DFT results

At the HSE06 level, Ba<sub>3</sub>Al<sub>2</sub>Sb<sub>4</sub> (Pnnm) shows a volume per atom of 36.8 Å³/atom. According to r²SCAN, Y<sub>6</sub>Al<sub>2</sub>C (Fm-3m) has a volume per atom of 25.4 Å³/atom. According to r²SCAN, DyNiCuSi2 (I-4m2) has a volume per atom of 15.1 Å³/atom. According to r²SCAN, Ba<sub>2</sub>BiAlTe<sub>3</sub>Se<sub>2</sub> (P2<sub>1</sub>/c) has a volume per atom of 35.0 Å³/atom. According to r2SCAN+U, Bi<sub>4</sub>Ti<sub>3</sub>O<sub>12</sub> (I-43d) has a volume per atom of 16.6 Å³/atom. As measured, Bi4Ti3O12 (Fmmm) has a volume of 12.97 Å³/atom (diffraction). According to r²SCAN, tetragonal YOF has a volume per atom of 13.3 Å³/atom. Experiment gives YOF (R-3m) a volume of 13.10 Å³/atom (diffraction). At the r²SCAN level, hexagonal B2HoRu3 (P6/mmm) shows a volume per atom of 13.0 Å³/atom. When B2HoRu3 (P6/mmm) is measured, the volume is 13.01 Å³/atom (diffraction). At the r²SCAN level, Ni<sub>3</sub>Ge (Pmmn) shows a volume per atom of 11.0 Å³/atom. According to r²SCAN, PaBi (Fm-3m) (spin-unpolarized) has a volume per atom of 31.2 Å³/atom. At the r2SCAN+rVV10 level, Al<sub>2</sub>RhTa<sub>3</sub>O<sub>6</sub>F<sub>12</sub> (P-3) shows a volume per atom of 12.2 Å³/atom. At the r²SCAN level, Sc4BeB3O2 (P-6m2) shows a volume per atom of 10.8 Å³/atom. According to r²SCAN, HgCdBe<sub>2</sub>Te<sub>4</sub> (I-42m) has a volume per atom of 28.5 Å³/atom. At the r2SCAN+rVV10 level, CoIr<sub>2</sub>SeS<sub>3</sub> (R-3m) shows a volume per atom of 17.6 Å³/atom. According to r2SCAN+rVV10, Ba<sub>4</sub>Bi<sub>3</sub>HgO<sub>12</sub> (R-3c) has a volume per atom of 15.9 Å³/atom. At the r²SCAN level, Y<sub>2</sub>Rh (I4/mmm) shows a volume per atom of 25.4 Å³/atom. According to r²SCAN, Mn2TiGe (Fm-3m) has a volume per atom of 14.0 Å³/atom.